Simulation summary

compound	symmetry	experiment	method	remark	result
NbRu	P4/mmm	volume = 15.88 Å³/atom (diffraction)	r2SCAN meta-GGA	-	volume 15.8 Å³ per atom
BaB2S4	P4/nbm	-	r2SCAN+rVV10	-	magnetic moment 0.00 μB per atom
Na2PdS2	Cmc21	-	r2SCAN+rVV10	-	calculated band gap 1.18 eV
Ba2O4Se2U	C2/m, No. 12	-	r2SCAN meta-GGA	the magnetic order is undecided	largest atomic moment 0.52 μB; magnetisation 0.00 T; size of the spin polarisation at Fermi level 0.0 %; lead of parallel spins over the best other order -1 meV per magnetic atom